First-principles data

Task: estimate the r²SCAN result for ScTa6Nb2 [P-3m1].
Answer: lattice constant a 4.704 Å, lattice constant c 8.727 Å, density 13.07 g/cm³, mean distance to the nearest neighbour 2.811 Å, shortest distance from Nb to its first shell of neighbours 2.747 Å and longest distance from Nb to its first shell of neighbours 2.908 Å

Task: estimate the r²SCAN result for SnGeSi4 [P3m1].
Answer: lattice constant a 4.006 Å, lattice constant c 19.67 Å, density 3.689 g/cm³ and mean distance to the nearest neighbour 2.401 Å

Q: What does r2SCAN+D3(BJ) give for hexagonal GaTe [P63/mmc] (at 6 GPa)?
A: The lattice constant a is 3.922 Å, the lattice constant c is 15.79 Å, the density is 6.231 g/cm³, the mean distance to the nearest neighbour is 2.480 Å, the shortest distance from Te to its first shell of neighbours is 2.600 Å and the longest distance from Te to its first shell of neighbours is 2.600 Å.
In experiments on GaTe (hexagonal, layered, P63/mmc) at ambient pressure, a = 4.02, c = 16.71 Å. In experiments on GaTe (monoclinic, C2/m) at ambient pressure, the density is 5.44 g/cm³.

Task: estimate the r²SCAN result for In2CaSiO6 [Cc] (under biaxial strain of -1.2% in the (001) plane).
Answer: lattice constant a 10.65 Å, lattice constant b 9.019 Å, lattice constant c 5.614 Å, density 5.080 g/cm³, mean distance to the nearest neighbour 1.894 Å and shortest distance from O to its first shell of neighbours 1.612 Å

Q: What does r²SCAN give for Ca4AgPd3Zn2 [C2]?
A: The lattice constant a is 9.846 Å, the lattice constant b is 5.708 Å, the lattice constant c is 8.628 Å, the density is 5.471 g/cm³, the mean distance to the nearest neighbour is 2.762 Å and the β of the conventional cell is 116.0 °.

Task: estimate the r2SCAN+D3(BJ) result for TaSe5 [Cmcm] (+1% biaxial strain in the (100) plane).
Answer: lattice constant a 3.503 Å, lattice constant b 13.58 Å, lattice constant c 12.67 Å, density 6.345 g/cm³, mean distance to the nearest neighbour 2.521 Å and shortest distance from Ta to its first shell of neighbours 2.601 Å

Task: estimate the r²SCAN result for HfN [P63/mmc] (-2.25% axial strain in the [0001] direction).
Answer: lattice constant a 3.156 Å, lattice constant c 5.305 Å, density 13.97 g/cm³, mean distance to the nearest neighbour 2.254 Å, shortest distance from Hf to its first shell of neighbours 2.254 Å and longest distance from Hf to its first shell of neighbours 2.254 Å
In experiments on unstrained HfN (Fm-3m), the density is 13.7 g/cm³.

Task: estimate the GGA-PBEsol result for ilmenite-type SnZnO3 [R-3].
Answer: lattice constant a 5.315 Å, lattice constant c 14.04 Å, density 6.731 g/cm³ and mean distance to the nearest neighbour 2.033 Å
Measurements on SnZnO3 (R-3) find a = 5.284, c = 14.091 Å (ilmenite, powder X-ray diffraction).

Q: What does GGA-PBEsol give for FeNaF3 [Cmcm]?
A: The lattice constant a is 2.933 Å, the lattice constant b is 10.46 Å, the lattice constant c is 7.457 Å, the density is 3.945 g/cm³, the mean distance to the nearest neighbour is 2.107 Å and the shortest distance from Fe to its first shell of neighbours is 2.025 Å.
In the lab, it shows a = 3.138, b = 10.209, c = 7.459 Å (300 K, diffraction, on the paper's own axes).

Task: estimate the GGA-PBEsol result for Ni3Co [Pmmn].
Answer: lattice constant a 3.990 Å, lattice constant b 4.903 Å, lattice constant c 4.255 Å, density 9.377 g/cm³ and mean distance to the nearest neighbour 2.439 Å

Task: estimate the r²SCAN result for Ga2PtLa [Cmcm].
Answer: lattice constant a 4.404 Å, lattice constant b 17.95 Å, lattice constant c 4.306 Å, density 9.239 g/cm³ and mean distance to the nearest neighbour 2.709 Å

Q: What does HSE06+D3 give for C10H8I2N2Pt [C2/c] (under 1 GPa pressure)?
A: The lattice constant a is 17.11 Å, the lattice constant b is 9.677 Å, the lattice constant c is 7.330 Å, the density is 3.545 g/cm³, the mean distance to the nearest neighbour is 1.299 Å and the shortest distance from C to its first shell of neighbours is 1.081 Å.

Q: What does HSE06+D3 give for CaLiCl3 [Cmc21]?
A: The lattice constant a is 4.757 Å, the lattice constant b is 14.86 Å, the lattice constant c is 6.360 Å, the density is 2.266 g/cm³, the mean distance to the nearest neighbour is 2.457 Å and the shortest distance from Cl to its first shell of neighbours is 2.347 Å.

Q: What does GGA-PBEsol give for RhMn3 [P-4m2]?
A: The lattice constant a is 3.599 Å, the density is 9.420 g/cm³ and the mean distance to the nearest neighbour is 2.530 Å.

Task: estimate the r²SCAN result for Al3PtIrMo3 [R3].
Answer: lattice constant a 6.937 Å, lattice constant c 8.633 Å, density 10.47 g/cm³ and mean distance to the nearest neighbour 2.520 Å

Q: What does r²SCAN give for W2MoSiC4 [P3m1] (-1% biaxial strain in the (0001) plane)?
A: The lattice constant a is 3.085 Å, the lattice constant c is 23.16 Å, the density is 9.390 g/cm³, the mean distance to the nearest neighbour is 1.961 Å, the shortest distance from Si to its first shell of neighbours is 1.870 Å and the longest distance from Si to its first shell of neighbours is 1.937 Å.

Q: What does GGA-PBEsol give for Co2Ir [P-3m1] (under biaxial strain of +2.4% in the (0001) plane)?
A: The lattice constant a is 2.660 Å, the lattice constant c is 6.057 Å, the density is 13.87 g/cm³, the mean distance to the nearest neighbour is 2.486 Å, the shortest distance from Ir to its first shell of neighbours is 2.588 Å and the longest distance from Ir to its first shell of neighbours is 2.660 Å.

Task: estimate the r²SCAN result for Ga3ZnLa [I-4m2].
Answer: lattice constant a 4.348 Å, lattice constant c 10.46 Å, density 6.943 g/cm³, mean distance to the nearest neighbour 2.682 Å, shortest distance from La to its first shell of neighbours 3.314 Å and longest distance from La to its first shell of neighbours 3.401 Å

Task: estimate the r²SCAN result for Al8Cu3NiRu4 [Amm2] (under biaxial strain of +1% in the (010) plane).
Answer: lattice constant a 3.032 Å, lattice constant b 5.797 Å, lattice constant c 23.91 Å, density 6.869 g/cm³, mean distance to the nearest neighbour 2.547 Å and shortest distance from Ru to its first shell of neighbours 2.522 Å

Task: estimate the r²SCAN result for SnGe2SeTe2 [P-3m1].
Answer: lattice constant a 4.227 Å, lattice constant c 10.39 Å, density 6.178 g/cm³, mean distance to the nearest neighbour 2.951 Å, shortest distance from Te to its first shell of neighbours 2.981 Å and longest distance from Te to its first shell of neighbours 3.140 Å

Q: What does HSE06+D3 give for AsS2 [C2/m] (+1% uniaxial strain along [010])?
A: The lattice constant a is 12.31 Å, the lattice constant b is 3.710 Å, the lattice constant c is 6.797 Å, the density is 3.265 g/cm³, the mean distance to the nearest neighbour is 2.161 Å and the shortest distance from S to its first shell of neighbours is 2.050 Å.

Task: estimate the r2SCAN+D3(BJ) result for InGa7Te2Se6 [P3m1].
Answer: lattice constant a 3.861 Å, lattice constant c 32.88 Å, density 5.210 g/cm³, mean distance to the nearest neighbour 2.499 Å, shortest distance from Te to its first shell of neighbours 2.606 Å and longest distance from Te to its first shell of neighbours 2.756 Å

Task: estimate the r²SCAN result for AgLaAsF [P4/nmm].
Answer: lattice constant a 4.112 Å, lattice constant c 9.061 Å, density 7.387 g/cm³ and mean distance to the nearest neighbour 2.673 Å

Q: What does GGA-PBEsol give for Ce2Se2BrCl [P-4m2]?
A: The lattice constant a is 4.323 Å, the lattice constant c is 7.785 Å, the density is 6.319 g/cm³, the mean distance to the nearest neighbour is 2.947 Å, the shortest distance from Se to its first shell of neighbours is 2.920 Å and the longest distance from Se to its first shell of neighbours is 3.775 Å.